formula; space group; case; functional; remark; result; observed
Pr2 S5 Zr1; Pnma; temperature: 600 K; DFT (r2SCAN); -; "frequency below which phonons contribute 50% of κ_L in 100 nm grains 54 cm-1; frequency below which phonons contribute 90% of κ_L in 100 nm grains 144 cm-1"; -
FER-type zeolite SiO2; Immm; -; DFT (r2SCAN); has imaginary modes; "softest phonon mode frequency (negative if unstable) -45 cm-1; maximum phonon frequency 1283 cm-1; maximum longitudinal phonon frequency at the Gamma point 1279 cm-1"; -
Hf1 Ho2 S5; Pnma; -; DFT (r2SCAN); -; "F_vib including zero-point energy at 50 K 37 meV atom⁻¹; F_vib including zero-point energy at 100 K 33 meV atom⁻¹; F_vib including zero-point energy at 200 K 17 meV atom⁻¹; F_vib including zero-point energy at 298 K -10 meV atom⁻¹; F_vib including zero-point energy at 600 K -134 meV atom⁻¹; F_vib including zero-point energy at 1000 K -357 meV atom⁻¹"; -
Al1 Ba1 F6 In1; P3m1; hole carriers; r2SCAN+SOC; -; "thermoelectric power at 300 K and a carrier density of 1e+18 cm⁻³ 698 μV K⁻¹; thermoelectric power at 300 K and a carrier density of 1e+19 cm⁻³ 501 μV K⁻¹; thermoelectric power at 300 K and a carrier density of 1e+20 cm⁻³ 306 μV K⁻¹; thermoelectric power at 300 K and a carrier density of 1e+21 cm⁻³ 138 μV K⁻¹"; -
Cu3 S8 V4; Cm; -; DFT (r2SCAN); -; mean atomic volume 16.9 A^3/atom; volume = 16.02 Å³/atom (diffraction)
Al1 Mn1 O5 Si1; Pnnm; -; r2SCAN+U; -; "one-dimensional rms displacement of Mn atoms at 0 K 0.038 Å; one-dimensional rms displacement of Al atoms at 0 K 0.042 Å; one-dimensional rms displacement of Si atoms at 0 K 0.039 Å; one-dimensional rms displacement of O atoms at 0 K 0.053 Å"; -
K1 O1 Tl1; C2/m; -; hybrid DFT (HSE06); -; "ε_∞ 4.48; refractive index 2.12; refractive index anisotropy (Δn) 0.256; normal-incidence reflectivity from ε_∞ 0.128; clamped-ion polarisability 9.02 Å³ per formula unit"; -
Cu2 Mn1 O7 Sr2 Y1; Ima2; -; r2SCAN+U and PBEsol+U; -; "frequency of the strongest IR mode 340 cm-1; band strength A of the most intense IR absorption 1012 km/mol; total IR intensity 8932 km/mol; maximum polar-mode LO frequency ω_LO 700 cm-1"; -
Pd1 Ru1 Sb2 Zr2; I-42d; electrons in the conduction band; r2SCAN+SOC; The undoped crystal's own electrons and holes change the coefficient by 10 μV/K or more up to 10¹⁸ per cm³ at 900 K, and the second set's often at heavier doping and lower temperature too. Those values hang on the gap, and on giving electrons and holes the same relaxation time. HSE06 gives these bands a gap of 1.14 eV; "thermoelectric power at 300 K and a carrier density of 1e+18 cm⁻³ -529 μV K⁻¹; thermoelectric power at 300 K and a carrier density of 1e+19 cm⁻³ -332 μV K⁻¹; thermoelectric power at 300 K and a carrier density of 1e+20 cm⁻³ -152 μV K⁻¹; thermoelectric power at 300 K and a carrier density of 1e+21 cm⁻³ -43 μV K⁻¹"; -
Bi1 Ge1 In1 O5; C2/c; -; DFT (r2SCAN); -; "nearest-neighbour Ge–O distance 1.75 Å; nearest-neighbour In–O distance 2.03 Å; nearest-neighbour Bi–O distance 2.11 Å"; -
Ca1 O8 Zn7; P3m1; temperature: 300 K; DFT (r2SCAN); -; "lattice thermal conductivity along the a axis 12 W/mK; κ_L,b 12 W/mK; κ_L along c 13 W/mK"; -
ordered Sc2Se2.5S0.5; C2/m; temperature: 300 K; DFT (r2SCAN); -; "grain-interior phonon thermal conductivity parallel to a at 100 nm grain size 1.9 W/mK; b-axis lattice thermal conductivity of a single 100 nm grain 4.2 W/mK; single-grain lattice thermal conductivity κ_l (c axis, 100 nm grain) 1.3 W/mK"; -